{"compound": "(101)-oriented CuO surface", "space_group": "P42/mmc", "system": "film thickness 5.1 Å", "method": "RPBE", "theoretical band gap [eV]": 0.00}
{"compound": "PbSSeSn", "system": "two-dimensional crystal", "method": "HSE", "theoretical band gap [eV]": 1.70}
{"compound": "Mg2Zn2HF7", "space_group": "Cm", "method": "GGA-PBE", "theoretical band gap [eV]": 4.65}
{"compound": "SSeZr", "space_group": "P-3m1", "system": "two-dimensional crystal, 1-layer", "method": "rSCAN", "theoretical band gap [eV]": 0.91, "experimental value": "SSeZr (P-3m1): band gap 1.46 eV (single crystal, n-type, approximate)"}
{"compound": "BiSb", "system": "(11-20) slab, thickness ≈ 9 Å, As substituted for the outermost Sb", "method": "HSE06@PBE", "remark": "doubtful: the step to a band edge, which was taken from another method's bands, may not hold here", "theoretical band gap [eV]": 0.47}
{"compound": "(110)-oriented NbP surface", "space_group": "I41md", "system": "film thickness 8.2 Å", "method": "r²SCAN", "remark": "doubtful: so small a gap may close between the k-points", "theoretical band gap [eV]": 0.10, "experimental value": "bulk NbP (non-centrosymmetric tetragonal, I41md): band gap 0 eV (metallic, no gap)"}
{"compound": "InGaS3", "space_group": "R32", "system": "(10-10) surface, 3.7 Å film", "method": "HSE06@PBE", "theoretical band gap [eV]": 2.96, "experimental value": "bulk InGaS3 (P61): band gap 2.73 eV (imaging spectroscopic ellipsometry)"}
{"compound": "tetragonal S2Si", "method": "PBE0@PBE", "theoretical band gap [eV]": 4.52}
{"compound": "MgO", "space_group": "Fm-3m", "method": "HSE06@PBE", "theoretical band gap [eV]": 6.24, "experimental value": "band gap 7.8 eV (magnesia)"}
{"compound": "cubic O3SrTi", "space_group": "Pm-3m", "method": "RPBE", "theoretical band gap [eV]": 1.83, "experimental value": "band gap 3.3 eV (perovskite)"}
{"compound": "rhombohedral BiI3", "method": "GGA-PBEsol", "theoretical band gap [eV]": 2.30, "experimental value": "optical gap 1.68 eV (UV-Vis)"}
{"compound": "(11-20)-oriented As2BeGe surface", "space_group": "P3m1", "system": "film thickness 9.5 Å", "method": "GGA-PBEsol", "theoretical band gap [eV]": 0.45}
{"compound": "(110)-oriented cubic F2Sr surface", "space_group": "Fm-3m", "system": "film thickness 10.2 Å", "method": "HSE06@PBE", "theoretical band gap [eV]": 7.47}
{"compound": "B1 HLi", "method": "B3LYP", "theoretical band gap [eV]": 4.80}
{"compound": "(010)-oriented BaCa2F6 surface", "space_group": "Immm", "system": "film thickness 11.7 Å", "method": "HSE06@PBE", "theoretical band gap [eV]": 7.30}
{"compound": "BiSb3Te6", "space_group": "Pm", "system": "sheet, 2 layers", "method": "HSE", "theoretical band gap [eV]": 0.66, "experimental value": "bulk BiSb3Te6 (alloy, R-3m): band gap 0.17 eV (FTIR absorption edge)"}